Computed values

Th5O8Te2 [No. 139] was studied in r2SCAN+rVV10, where its enthalpy of formation equals -3.72 eV/atom.

Within r2SCAN+rVV10, Y(TeO3)F [No. 11] is found to have an enthalpy of formation of -2.69 eV/atom.

Within r2SCAN meta-GGA, LiBaAl4O6N [No. 186] is found to have an enthalpy of formation of -2.91 eV/atom.

LiTaSe3 [No. 5] was studied in r2SCAN meta-GGA, where its enthalpy of formation equals -1.02 eV/atom.

Th2Pb2C [No. 164] was studied in r2SCAN meta-GGA, where its enthalpy of formation equals -0.28 eV/atom.

CsY4In5 [No. 123] was studied in DFT (PBE), where its enthalpy of formation equals -0.39 eV/atom.

Within r2SCAN meta-GGA, BaPdZn [P4/nmm] is found to have an enthalpy of formation of -0.48 eV/atom.

LiLaSn [F-43m] was studied in DFT (PBE), where its enthalpy of formation equals -0.54 eV/atom.

Within r2SCAN+rVV10, Rb2Sr6Pd [No. 164] is found to have an enthalpy of formation of -0.10 eV/atom.

Within r2SCAN meta-GGA, Ba3In2O5Cl2 [I4/mmm] is found to have an enthalpy of formation of -2.52 eV/atom.

SrSF [I4/mmm] was studied in r2SCAN meta-GGA, where its enthalpy of formation equals -2.92 eV/atom.

YThN2 [No. 166] was studied in DFT (PBE), where its enthalpy of formation equals -1.60 eV/atom.

Within r2SCAN meta-GGA, SrPt [No. 194] is found to have an enthalpy of formation of -0.91 eV/atom.

IrSnSb [No. 10] was studied in r2SCAN meta-GGA, where its enthalpy of formation equals -0.24 eV/atom.

Within r2SCAN meta-GGA, triclinic Mn4Al11 is found to have an enthalpy of formation of -0.22 eV/atom. As measured, Mn4Al11 (P-1) has a formation enthalpy of -318.1 kJ/mol.

Within DFT-LDA, ThOsIrAsP [No. 129] is found to have an enthalpy of formation of -0.86 eV/atom.